First-principles data

* BiNbLi2O6 in #146: HSE06@PBE computed bandgap 2.79 eV
* cubic SbRb3: PBE computed bandgap 0.42 eV; vs experiment: band gap 1.0 eV (β)
* ferroelectric orthorhombic HfO2, +1% uniaxial deformation along [100], cell otherwise fixed: HSE06@PBE computed bandgap 6.24 eV; vs experiment: unstrained HfO2 (monoclinic, P21/c): band gap 5.8 eV
* rutile MgF2, starting from the rutile prototype: PBE computed bandgap 7.44 eV; vs experiment: optical gap 11.8 eV (single crystal)
* SrPb2Cl6 in #139: HSE06@PBE computed bandgap 3.25 eV
* zinc-blende CdTe in #216: GW (G0W0 from PBE) computed bandgap 1.35 eV; vs experiment: band gap 1.47 eV (zinc blende, 298 K)
* AlIn3Sb3As in #47, +1.6% [100] uniaxial strain: LDA computed bandgap 0.00 eV
* PdNi3 in #166: PBEsol computed bandgap 0.00 eV
* Ba2Cs in #194, at the lattice parameters of CsK2: LDA computed bandgap 0.00 eV
* ferroselite (FeSe2): PBE computed bandgap 0.43 eV; vs experiment: band gap 1.0 eV (orthorhombic)
* Pt6GeSi2 in P-62m, +2% biaxial strain in the (0001) plane, other dimensions held: PW91 computed bandgap 0.00 eV
* Al5Ga3Sr2 in #3, -3.6% uniaxial deformation along [001], cell otherwise fixed: PBEsol computed bandgap 0.00 eV
* CdHgS2 in Pmn21: PBE0 computed bandgap 1.73 eV
* SiS2 in #180: PBE computed bandgap 1.86 eV
* HfPbO2F2 in #160: HSE06@PBE computed bandgap 4.60 eV
* AlGaInSb3 in #8, initial space group Cm, form 1: HSE06@PBE computed bandgap 0.68 eV
* 4H-SnS2, (0001) biaxial strain, ε∥ = +1.6%, ε⊥ = 0: GW (G0W0 from PBE) computed bandgap 1.84 eV; vs experiment: unstrained SnS2 (4-layer polytype, P63mc): band gap 2.22 eV (optical absorption)
* InTlN2 in #156, biaxially strained by +2% in the (10-10) plane: PBE0 (remark: doubtful: the step to a band edge, which was taken from another method's bands, may not hold here) computed bandgap 0.83 eV
* Sc2O2S in #194, +0.5% [1-100] uniaxial strain: HSEsol computed bandgap 3.17 eV
* Hf2TiNbN4 in Pmn21, -2% biaxial strain in the (001) plane: PBE computed bandgap 0.00 eV
* TiZrSe2Te2 in #10: LDA computed bandgap 0.00 eV
* SnGeSb4S8, sheet: PBE (remark: doubtful: the gap is so narrow that the bands may be crossed or inverted) computed bandgap 0.06 eV
* Si3Ge5 in #6: HSE06@PBE computed bandgap 0.79 eV
* Sr2AlTaO6 in P4/mmm, +1% uniaxial strain along [100], other dimensions held: HSE06@PBE computed bandgap 3.03 eV